With DFT-PBEsol, we obtain for aluminium phosphide (AlP) (space group R-3m) a shear modulus (Hill average) of 41.25 GPa, a Young's modulus (Hill average) of 105.0 GPa, an elastic constant C11 of 138.1 GPa, an elastic constant C12 of 47.91 GPa and an elastic constant C13 of 36.57 GPa.
With WC, we obtain for C14 Laves phase Fe2Ti (space group P63/mmc) a net magnetic moment of 0.37 μB per atom.
Calculations on silicon dioxide (SiO2) (space group P6222) (+2.4% biaxial strain in the (10-10) plane, other dimensions held) with DFT-PBEsol yield an energy relative to the unstrained cell of 14.49 meV/atom and a mean in-plane stress, positive in tension of 6.919 GPa.
Calculations on A15 Ta3Sb with DFT-PBEsol yield a density of states within about 0.2 eV of the Fermi level of 0.371 states/eV per atom.
Calculations on SnTiBa2O6 (space group Amm2) (+2% uniaxial strain along [001], other dimensions held) with DFT (r2SCAN) yield a theoretical smallest direct gap of 3.124 eV.
With GLLB-SC, we obtain for Sn4SSe3 (space group Pm) a mean electron effective mass of 0.24 electron masses.
With PET-OMAD-S (machine-learned potential), we obtain for GaAlSb2 (space group P3m1) a lowest optical phonon at the zone centre (negative if imaginary) of 29.47 cm⁻¹.
With DFT-PBEsol, we obtain for PtAu2Ag (space group F-43m) (remark: without LO-TO splitting) a highest zone-center phonon frequency of 164 cm⁻¹.
With SevenNet-l3i5 (machine-learned potential), we obtain for Ga3InO6 (space group R32) an energy relative to the R3 order of 1.174 meV/atom.
Calculations on AlInBN3 (space group P3m1) with AM05 yield a theoretical band gap of 1.07 eV.
With DFT-PBEsol, we obtain for wurtzite mercuric selenide (on the lattice of CdSe) a lowest optical phonon at the zone centre (negative if imaginary) of 16.66 cm⁻¹.
Experiment gives unstrained Ge3Bi2Te6 (R3m) a density of 7.15 g/cm³ (directly measured density). Experiment gives unstrained Ge3Bi2Te6 (R3m) a = 4.273 Å (powder X-ray diffraction). With rev-vdW-DF2, we obtain for Ge3Bi2Te6 (space group R3m) (+0.8% biaxial strain in the (0001) plane) a lattice constant a of 4.312 Å, a lattice constant c of 63.38 Å, a density of 6.841 g/cm³, a mean distance to the nearest neighbour of 2.970 Å, a shortest distance from Te to its first shell of neighbours of 2.850 Å and a longest distance from Te to its first shell of neighbours of 3.282 Å.